First-principles data

Crystal; Symmetry; Functional; Remark; Result; experiment
HgLiKS₂; I4̄m2, No. 119; DFT (r2SCAN); -; "energy above hull 23 meV/atom; cohesive energy 2.76 eV/atom; density 4.42 g/cm³; formation energy with spin-orbit coupling -1.007 eV/atom"; -
Ti₂P; P6̄2m, No. 189; DFT (r2SCAN); -; "elastic constant (C11) 293 GPa; elastic constant (C12) 121 GPa; elastic constant (C13) 100 GPa; elastic constant (C33) 272 GPa; elastic constant (C44) 104 GPa"; -
Ga₃Ir₂NiZr₃; P6̄2m, No. 189; DFT (r2SCAN); -; "absorption of a small sphere in water (400 to 700 nm) 10 μm²/μm³; absorption of a small sphere in water (700 to 1350 nm) 3.6 μm²/μm³"; -
La7Co2Bi3; Cmmm; r2SCAN+rVV10; -; net spin moment (with spin-orbit coupling) 0.84 μB per formula unit; -
TiCr₂Se₄; Cm, No. 8; DFT (r2SCAN); -; "electrons per atom (filled shells, Cr 3d) 4.8; band centre from the Fermi level (filled shells, Cr 3d) -2.59 eV; electrons per atom (filled shells, Ti 3d) 2.7; band centre from the Fermi level (filled shells, Ti 3d) -2.68 eV; electrons per atom (filled shells, Se 4p) 4.6; band centre from the Fermi level (filled shells, Se 4p) -3.87 eV"; -
double perovskite Ba2MnMoO6; Fm-3m; r2SCAN+U; -; largest spin moment within a sphere 4.22 μB; ordered moment = 4.04 μB (cubic rock-salt-ordered double perovskite, powder, for Mn, neutron diffraction)
MgSbO₂Br; P2₁/m, No. 11; r2SCAN+rVV10; -; "hole mass (at 18° from c) 0.49 m_e; hole mass (along b) 0.87 m_e; hole mass (at 18° from the normal to the bc plane) 3.7 m_e"; -
AlCoY; Pnma, No. 62; DFT (r2SCAN); -; "states at the Fermi level per eV per atom of its element (Y 4d) 0.79; states at the Fermi level per eV per atom of its element (Co 3d) 0.70; states at the Fermi level per eV per atom of its element (Al 3p) 0.40"; -
Sc5Ni; C2/m; DFT (r2SCAN); -; Curie Weiss temperature 292 K; -
Pd₄VTa; Pmmm, No. 47; DFT (r2SCAN); -; "mean Bader charge (Ta) 1.33 e; mean Bader charge (V) 1.14 e; mean Bader charge (Pd) -0.62 e"; -
AgYBaTe₃; P2₁/m, No. 11; r2SCAN+rVV10; -; "electron density of states mass 0.73 m_e; effective density of conduction states at 300 K 1.6e+19 per cm³; distance to the next conduction band 0.39 eV; hole mass 0.59 m_e; hole density of states mass 0.81 m_e; effective density of valence states at 300 K 1.8e+19 per cm³"; -
PuBaNa₂Cl₈; P2/m, No. 10; r2SCAN+U; -; "mean Bader basin volume (Na) 10.1 Å³; mean Bader basin volume (Ba) 28.1 Å³; mean Bader basin volume (Pu) 18.1 Å³; mean Bader basin volume (Cl) 36.2 Å³"; -
SnP₂O₆F₂; P3̄, No. 147; hybrid DFT (HSE06); -; theoretical band gap 6.6 eV; -
BiNi₂LaAs; P4/nmm, No. 129; DFT (r2SCAN); -; "permittivity at 633 nm (ε1) 1.6; permittivity at 633 nm (ε2) 17"; -
Fe₇Sb₁₀O₁₈Br₈; P1̄, No. 2; r2SCAN+U+rVV10; -; "hole mass within layers 33 m_e; hole density of states mass 13 m_e; effective density of valence states at 300 K 1.2e+21 per cm³; distance to the next valence band of its spin 0.00 eV; distance to the valence top of the other spin 0.02 eV"; -
NbTiCP; P6₃mc, No. 186; DFT (r2SCAN); -; "plasma frequency 2.75 eV; rms Fermi velocity 4.31 ×10⁵ m/s; resistivity times mean free path 30.6 ×10⁻¹⁶ Ω m²; lowest plasma frequency 2.71 eV; highest plasma frequency 2.83 eV; resistivity times mean free path along best axis 29.8 ×10⁻¹⁶ Ω m²"; -
Zr2AuZn2; C2/m; DFT (r2SCAN); -; "nearest neighbours (Zn–Zn) 2.48 Å; nearest neighbours (Au–Zn) 2.58 Å; nearest neighbours (Zr–Zn) 2.80 Å"; -
GaZn₂BaGe; I4mm, No. 107; DFT (r2SCAN); metallic, and in good metals electrons carry most of the heat; "electronic thermal conductivity by Wiedemann Franz at 300 K (PBEsol) 30 W/(m K); bulk over shear modulus 1.47; longitudinal sound speed 4.16 km/s; transverse sound speed 2.48 km/s; mean sound speed 2.75 km/s; Debye temperature 294 K; minimum lattice thermal conductivity 0.65 W/(m K)"; -
BiSnTi; Fddd, No. 70; DFT (r2SCAN); -; "reflectance (450 nm) 53 %; reflectance (550 nm) 53 %; reflectance (633 nm) 57 %; reflectance (650 nm) 57 %"; -
CaPd3Ga2; P6/mmm; DFT (r2SCAN); -; bulk modulus 117 GPa; -
Na7O2(PO4); Ibam; r2SCAN shifted to the HSE06 gap; -; "onset of direct absorption at 1 per μm 3.12 eV; theoretical onset above band gap 0.15 eV; onset of direct absorption at 10 per μm 4.75 eV; direct absorption at 589 nm 0.00 per μm; efficiency of an ideal solar cell 0.5 μm thick by direct absorption 3.0 %"; -
In₂Rh₅Zr; I4/mmm, No. 139; DFT (r2SCAN); -; "unscreened plasma energy of free electrons 2.80 eV; least unscreened plasma energy over polarisations 2.06 eV; lowest plasmon 11.64 eV; plasmonic quality −ε1/ε2 at 633 nm 0.15; sunlight absorbed by an opaque piece 37 %; daylight through a 10 nm film 17 %"; -
Y3AlTiS7; P63; DFT (r2SCAN); -; "energy above hull 29 meV/atom; cohesive energy 5.46 eV/atom; density 3.77 g/cm³"; -
SrYAgF6; P-31c; DFT (r2SCAN); -; "energy above hull 129 meV/atom; cohesive energy 5.12 eV/atom; density 4.17 g/cm³"; -